DFT results

1. tetragonal InBN₂ (I-42d), (110) slab, 9.5 Å thick film: DFT-r2SCAN computed smallest direct gap 1.494 eV
2. rhombohedral BaHfS₃ (R-3c): r²SCAN+SOC computed smallest direct gap 1.427 eV
3. Al2PAs (Pca21), (100) surface, 6.8 Å film: mTASK computed smallest direct gap 3.173 eV
4. tetragonal HfGeO₄ (I4₁/a): DFT-HSE06 computed smallest direct gap 6.389 eV
5. hexagonal Ag₃Te (P6₃/mmc), (0001) slab, 4.7 Å thick film: DFT-PBEsol (remark: doubtful: the gap is so narrow that the bands may be crossed or inverted) computed smallest direct gap 0.426 eV
6. rhombohedral CdHgZn₃Te₅ (R3m), (11-20) slab, 8.8 Å thick film: HISS computed smallest direct gap 2.396 eV
7. tetragonal HfFe₄Ge₆ (I-42m), (001) slab, 8.6 Å thick film: HISS computed smallest direct gap 0.786 eV
8. ScSeS (C2/m), (110) surface, 14.5 Å film: HSEsol computed smallest direct gap 1.422 eV
9. HgZn2O3 (Fdd2), (010) surface, 5.1 Å film: DFT-HSE06 computed smallest direct gap 3.188 eV
10. rhombohedral VTe₂H (R3m), isolated sheet, 3-layer-thick film: r²SCAN+D3(BJ) computed smallest direct gap 1.304 eV
11. BeGeN₂, slab cut parallel to the (110) plane, about 7 Å thick, orientation given in the ordered crystal's axes, with calcium in place of the outermost beryllium: HISS+SOC computed smallest direct gap 2.525 eV
12. orthorhombic TlCuZrSe₃ (Cmcm): DFT (LDA) computed smallest direct gap 0.273 eV
13. tetragonal Pb₂SSe (I4₁/amd), (110) slab, 4.2 Å thick film: LAK computed smallest direct gap 2.095 eV [experimental value: bulk PbS0.5Se0.5 (alloy, Fm-3m): band gap 0.33 eV (300 K)]
14. orthorhombic Cu₂SiSSe₂ (Cmc2₁): DFT-HSE06 computed smallest direct gap 2.248 eV
15. ScCoP (Pnma), (010) surface, 3.7 Å film: HISS computed smallest direct gap 0.944 eV
16. imiterite (Ag2HgS2) (P21/c), (010) surface, 11.8 Å film: DFT-HSE06 computed smallest direct gap 1.681 eV